DFT results

compound	space group	system	method	result	experiment
2H-LiNbS₂	P6₃/mmc, hexagonal	-	r²SCAN	volume 15.9 Å³ per atom	volume = 15.49 Å³/atom (diffraction)
YTiTaO6	P312	(10-11) surface	r²SCAN	surface energy 0.94 J/m²	-